SevenNet-0 (machine-learned potential) run on YSc3Ge4 (space group Cm) finished: cell volume per atom = 20.3 Å3/atom
r2SCAN+D3(BJ)-ATM run on InGaS3 (space group Cmc2_1), -2% uniaxial strain along [100] finished: cell volume per atom = 22.2 Å3/atom
PET-OMAD-S (machine-learned potential) run on Ga2Al3N5 (space group I4/mmm), at 4 GPa finished: cell volume per atom = 8.6 Å3/atom
DFT-r2SCAN run on In4AlPSb4 (space group I-4m2) finished: cell volume per atom = 32.0 Å3/atom
DFT-PBEsol run on Cd2HgZnTe4 (space group P3m1) finished: cell volume per atom = 32.6 Å3/atom
SevenNet-0 (machine-learned potential) run on La4In2O (space group I4/mmm) finished: cell volume per atom = 30.3 Å3/atom
HSE12 run on GaAl2BAs4 (space group R3m) finished: cell volume per atom = 20.5 Å3/atom
Stillinger-Weber (force field) run on ZnS (space group P6_3mc), at 2.5 GPa finished: cell volume per atom = 19.2 Å3/atom; vs experiment: ZnS (10-layer polytype, P63mc) at ambient pressure: volume 19.76 Å³/atom (diffraction)
r2SCAN+SOC run on Pt2B (space group P6_3/mmc), +2.25% biaxial strain in the (0001) plane finished: cell volume per atom = 13.1 Å3/atom
DFT (LDA) run on Ag2Al2Se3S (space group C2) finished: cell volume per atom = 22.4 Å3/atom
DFT-HSE06 run on HfGa7 (space group Fm-3m) finished: cell volume per atom = 17.8 Å3/atom
BEEF-vdW run on CaPd2AsP3 (space group Imm2), -1.2% biaxial strain in the (001) plane finished: cell volume per atom = 20.3 Å3/atom
PET-OMAD-S (machine-learned potential) run on Hf3TiRh2 (space group P4mm), -1.5% biaxial strain in the (001) plane finished: cell volume per atom = 17.2 Å3/atom
DFT-PBEsol run on Ba2Se3 (space group P-1) finished: cell volume per atom = 32.7 Å3/atom
PET-OMat-S (machine-learned potential) run on K3HCl2 (space group P-3m1) finished: cell volume per atom = 29.7 Å3/atom
PET-OMat-S (machine-learned potential) run on Cr6AlGaN2 (space group Fm-3m) finished: cell volume per atom = 11.3 Å3/atom
DFT-PBEsol run on Cs3SO4H (space group P-43m) finished: cell volume per atom = 23.1 Å3/atom
DFT-r2SCAN run on Mg3Zn3S2Te3Se (space group Cm), -2% uniaxial strain along [010] finished: cell volume per atom = 26.2 Å3/atom
N12-SX run on CsVOCl4 (space group C2) finished: cell volume per atom = 28.4 Å3/atom
mBEEF run on ScPd2Sb (space group I4/mmm) (remark: doubtful: it relaxed to a cell whose proportions differ from the given one's by over 8%) finished: cell volume per atom = 17.5 Å3/atom
DFT-PBEsol run on Ag2GeTe2Se (space group Cmc21) finished: cell volume per atom = 28.4 Å3/atom
DFT-HSE06 run on cinnabar-phase CdTe finished: cell volume per atom = 31.4 Å3/atom; vs experiment: CdTe (F-43m): volume 34.01 Å³/atom (diffraction)
DFT-PBEsol run on CaMgZn2Al (space group I-4m2), -0.75% biaxial strain in the (001) plane finished: cell volume per atom = 20.1 Å3/atom
SevenNet-0 (machine-learned potential) run on BaCaBiH (space group P-6m2) finished: cell volume per atom = 30.8 Å3/atom
r2SCAN+rVV10 run on B2 CoFe (space group Pm-3m), +1.2% biaxial strain in the (110) plane finished: cell volume per atom = 11.5 Å3/atom; vs experiment: unstrained CoFe (Pm-3m): volume 11.66 Å³/atom (diffraction)
PET-OMat-S (machine-learned potential) run on SrAsH (space group R3m) finished: cell volume per atom = 22.6 Å3/atom
r2SCAN+rVV10 run on HfPdNiCu (space group Pmmm) finished: cell volume per atom = 14.1 Å3/atom
MACE-MPA-0 (machine-learned potential) run on PbGeTe4 (space group I422) finished: cell volume per atom = 31.2 Å3/atom
PET-OMAD-S (machine-learned potential) run on InGaAl2N4 (space group R-3m), at 5 GPa finished: cell volume per atom = 9.4 Å3/atom
DFT-PBEsol run on Nb2IrRh (space group P4/mmm) finished: cell volume per atom = 15.5 Å3/atom
MS1 run on BaPbF4 (space group P4/mmm) finished: cell volume per atom = 18.8 Å3/atom
DFT-PBEsol run on Pd4AuSn (space group C2/m), -1.5% uniaxial strain along [001] finished: cell volume per atom = 15.6 Å3/atom